Calculations on vanadium tungsten boride (VWB4) in No. 47 (uniaxial strain ∥ [100]: -1%) with DFT-r2SCAN yield a lattice constant a of 2.998 Å, a lattice constant b of 3.135 Å, a lattice constant c of 5.256 Å, a density of 9.346 g/cm³, a mean distance to the nearest neighbour of 1.927 Å and a shortest distance from W to its first shell of neighbours of 2.349 Å.

Calculations on zinc gallium sulfide (ZnGa2S4) in No. 164 (P = 2 GPa) with HSE06+D3 yield a lattice constant a of 3.658 Å, a lattice constant c of 23.57 Å, a density of 4.051 g/cm³, a mean distance to the nearest neighbour of 2.269 Å, a shortest distance from Ga to its first shell of neighbours of 2.179 Å and a longest distance from Ga to its first shell of neighbours of 2.596 Å. In the lab, ZnGa2S4 (phase not stated) at ambient pressure shows a density of 3.8 g/cm³ (defect chalcopyrite structure uncertain).

With DFT-r2SCAN, we obtain for copper tin antimonide (CuSn2Sb3) in No. 9 a lattice constant a of 7.768 Å, a lattice constant b of 13.43 Å, a lattice constant c of 7.757 Å, a density of 5.809 g/cm³, a mean distance to the nearest neighbour of 2.638 Å and a β of the conventional cell of 109.7 °.

Calculations on monoclinic ScOF (+1% isotropic strain within the (001) plane) with DFT-r2SCAN yield a lattice constant a of 5.235 Å, a lattice constant b of 5.211 Å, a lattice constant c of 5.226 Å, a density of 3.787 g/cm³, a mean distance to the nearest neighbour of 2.104 Å and a shortest distance from F to its first shell of neighbours of 2.147 Å. When ScOF (P21/c) is measured, a = 5.167, b = 5.147, c = 5.248 Å (experimental cell quoted from Mater. Res. Bull. 14, on the paper's own axes).